Computed values

PtY2Se in R-3m, #166 | r²SCAN | plasma frequency: 3.47 eV | root-mean-square Fermi velocity: 3.90 ×10⁵ m/s | ρ0λ product: 17.9 ×10⁻¹⁶ Ω m² | minimum plasma frequency: 3.44 eV | maximum plasma frequency: 3.49 eV | resistivity scaling figure of merit ρλ for the best axis: 17.8 ×10⁻¹⁶ Ω m²
Ni5SbP in P4/mmm, #123 | r²SCAN | Ni-3d N(EF) per eV per Ni atom: 0.76 | Sb-5s N(EF) per eV per Sb atom: 0.040 | Sb-5p N(EF) per eV per Sb atom: 0.50 | P-3p N(EF) per eV per P atom: 0.37
In2Sr3Ge4 in C2/m, #12 | r²SCAN (remark: metallic, and in good metals electrons carry most of the heat) | Pugh ratio (K/G): 1.66 | longitudinal sound velocity vL: 3.95 km s⁻¹ | shear-wave speed cs: 2.29 km s⁻¹ | Debye sound velocity vD: 2.54 km s⁻¹ | characteristic Debye temperature Θ: 253 K | minimum lattice thermal conductivity: 0.53 W m-1 K-1
VCoMg14O16 in P4/mmm, #123 | r2SCAN+U | electron density-of-states effective mass: 20 m₀ | conduction band effective density of states Nc at 300 K: 2.2e+21 cm^-3 | gap to the next-higher conduction band in the same spin channel: 1.09 eV | density of states effective mass of holes: 28 m₀ | Nv at 300 K: 3.7e+21 cm^-3 | separation of the two highest valence bands in the VBM spin channel: 0.00 eV
Ca4SrTe5 in I4/mmm, #139 | r2SCAN+rVV10 | incompressibility: 40 GPa
Zn4ZrHf in F-43m, #216 | r²SCAN | formation energy: -0.3 eV per atom
AcSeI in P4/nmm, #129 | r2SCAN+rVV10 | theoretical smallest direct gap including spin–orbit coupling (SOC): 2.95 eV
Hf2AsPS2 in Imm2 | r²SCAN | mean atoms-in-molecules (AIM) charge on Hf: 2.02 e | mean atoms-in-molecules (AIM) charge on As: -0.75 e | mean atoms-in-molecules (AIM) charge on P: -0.99 e | mean atoms-in-molecules (AIM) charge on S: -1.14 e
GeSiO4 in I-4, #82 | r²SCAN | shortest Si–O bond length: 1.62 Å | shortest Ge–O bond length: 1.74 Å
SnIrLa4 in C2/c, #15 | r²SCAN | unscreened plasma energy of the conduction electrons: 2.03 eV | lowest unscreened intraband plasma energy over electric-field directions: 1.36 eV | energy of the lowest plasmon mode: 12.17 eV | opaque-surface solar absorptance α_sol: 45 % | visible transmittance T_vis at a film thickness of 10 nm: 25 % | bandwidth of hyperbolic dispersion: 0.00 eV
AuAt in C2/m, #12 | r2SCAN+rVV10 shifted to the HSE06 gap | n(589 nm) at 15° from c: 3.00 | real part of the refractive index at 589 nm with the electric field 24° off the a axis: 3.24 | refractive index for 589 nm light polarised parallel to the b-axis: 3.48
NpTl2RbCl8 in P2/m, #10 | r2SCAN+rVV10 | Tl-6s N(EF) per eV per Tl atom: 0.30 | Tl-6p N(EF) per eV per Tl atom: 0.021 | Np-6d N(EF) per eV per Np atom: 0.040 | Np-5f N(EF) per eV per Np atom: 0.25 | Cl-3p N(EF) per eV per Cl atom: 0.13
PdSr3Ge3 in C2/m, #12 | r²SCAN | plasma frequency: 2.52 eV | root-mean-square Fermi velocity: 4.09 ×10⁵ m/s | ρ0λ product: 35.0 ×10⁻¹⁶ Ω m² | minimum plasma frequency: 1.07 eV | maximum plasma frequency: 3.44 eV | resistivity scaling figure of merit ρλ for the best axis: 19.8 ×10⁻¹⁶ Ω m²
ThPb3Na2Te6 in C2/m, #12 | r2SCAN+rVV10 | theoretical VBM–CBM gap: 2.0 eV
AuBi2F12 in P-1, #2 | r2SCAN+rVV10 | V/N: 14 A^3/atom
Al4Ag8Sc in I4/mmm, #139 | r²SCAN | average Bader volume per Sc atom: 13.2 Å3 | average Bader volume per Ag atom: 20.9 Å3 | average Bader volume per Al atom: 10.8 Å3
AlGaMn2 in Pmmm, #47 | r²SCAN | Ga quadrupolar coupling constant CQ (absolute value): 13.2 MHz | highest zero-field quadrupole resonance frequency of the Ga nuclei: 7.63 MHz | zz component of the Al electric-field-gradient tensor in its principal axis system: -1.08 ×10²¹ V/m² | aluminum electric field gradient (EFG) asymmetry parameter: 0.89 | Al quadrupolar coupling constant CQ (absolute value): 3.82 MHz | highest zero-field quadrupole resonance frequency of the Al nuclei: 1.03 MHz
V2MnAg2BaO8 in P-3, #147 | r2SCAN+U | electron density-of-states effective mass: 5.4 m₀ | conduction band effective density of states Nc at 300 K: 3.2e+20 cm^-3 | gap to the next-higher conduction band in the same spin channel: 0.03 eV | energy offset to the CBM of the other spin channel: 0.06 eV | effective mass (holes): 11 m₀ | density of states effective mass of holes: 11 m₀
Ru4VSi3 in P4/mmm, #123 | r²SCAN | V-3d N(EF) per eV per V atom: 0.71 | Ru-4d N(EF) per eV per Ru atom: 0.087 | Si-3p N(EF) per eV per Si atom: 0.029
Ag2BaSiTe2S2 in C2, #5 | r2SCAN+rVV10 | electron density-of-states effective mass: 0.59 m₀ | conduction band effective density of states Nc at 300 K: 1.1e+19 cm^-3 | energy of the next conduction band above the lowest one: 1.31 eV | effective mass (holes): 0.36 m₀ | density of states effective mass of holes: 0.39 m₀ | Nv at 300 K: 6.1e+18 cm^-3
NpScKCl6 in C2/c, #15 | r2SCAN+U | Sc local moment: 0.48 μB | Np local moment: 3.82 μB
SnCuSbTe3 in P21/m, #11 | r2SCAN+rVV10 | 3d-projected electron count per Cu site in the occupied bands: 9.8 | barycentre of the filled part of the Cu 3d band referenced to the Fermi energy: -2.64 eV | 5s-projected electron count per Sn site in the occupied bands: 1.9 | barycentre of the filled part of the Sn 5s band referenced to the Fermi energy: -6.63 eV | 5p-projected electron count per Sn site in the occupied bands: 2.0 | 5s-projected electron count per Sb site in the occupied bands: 1.9
ScRh5Al4 in P4/mmm | r²SCAN | zz component of the Sc electric-field-gradient tensor in its principal axis system: 0.26 ×10²¹ V/m² | scandium electric field gradient (EFG) asymmetry parameter: 0.00 | Sc quadrupolar coupling constant CQ (absolute value): 1.36 MHz | highest zero-field quadrupole resonance frequency of the Sc nuclei: 0.292 MHz
PmHBr2 in R3m, #160 | r2SCAN+rVV10 | electron density-of-states effective mass: 5.2 m₀ | conduction band effective density of states Nc at 300 K: 3e+20 cm^-3 | energy of the next conduction band above the lowest one: 0.02 eV | effective mass (holes): 1.3 m₀ | density of states effective mass of holes: 1.4 m₀ | Nv at 300 K: 4e+19 cm^-3
VHf6As2 in P-62m, #189 | r²SCAN | ε″ (interband, 0.5 eV): 62 | ε″ (interband, 0.75 eV): 52 | ε″ (interband, 1 eV): 43 | ε″ (interband, 1.25 eV): 37 | ε″ (interband, 1.5 eV): 29 | ε″ (interband, 2 eV): 20
Sn6Ru4Sm in I-42m, #121 | r²SCAN | shear modulus G: 63.7 GPa | Young's modulus of elasticity: 164 GPa | Poisson's ratio σ: 0.29 | mass density: 9.06 g/cm3 | inverse volume compressibility: 130 GPa | A^U: 0.05
Sn3Ti5S in P63/mcm, #193 | r²SCAN | DOS at the Fermi level: 0.61 per eV per atom
Cd3NaRb4F12 in Im-3m, #229 | r²SCAN | C_abs/V of a small sphere in water (400–700 nm): 3.7 μm²/μm³ | C_abs/V of a small sphere in water (700–1350 nm): 4.4 μm²/μm³
strontium orthovanadate in R-3m, #166 | HSE06 | theoretical VBM–CBM gap: 5.3 eV; vs measured: band gap = 3.45 eV (powder, 295 K, UV-visible diffuse reflectance)
Hf3GeB in Cmcm | r²SCAN | mean atoms-in-molecules (AIM) charge on Hf: 1.36 e | mean atoms-in-molecules (AIM) charge on Ge: -1.85 e | mean atoms-in-molecules (AIM) charge on B: -2.24 e
FeGdO4 in I41/amd, #141 | HSE06 | theoretical Eg^dir: 1.99 eV
CdMg5S6 in C2/m, #12 | r2SCAN shifted to the HSE06 gap | direct absorption edge (α = 1 μm⁻¹): 4.18 eV | theoretical onset energy in excess of the band gap Eg: 1.12 eV | direct absorption edge (α = 10 μm⁻¹): 5.00 eV | direct absorption coefficient at 589 nm: 0.00 per μm | η_max of an ideal 0.5 μm thick solar cell (direct transitions only): 0.1 %